Calculated properties

BEEF-vdW predicts that EuF3 (Pnma) has a lattice parameter a of 6.468 Å, a length of lattice vector b of 7.138 Å and a length of lattice vector c of 5.002 Å. In the lab, it shows a = 6.616, b = 7.013, c = 4.392 Å (diffraction, on the paper's own axes).
vdW-DF2 predicts that ScOs2 (P63/mmc) has a formation energy of -0.5 eV per atom.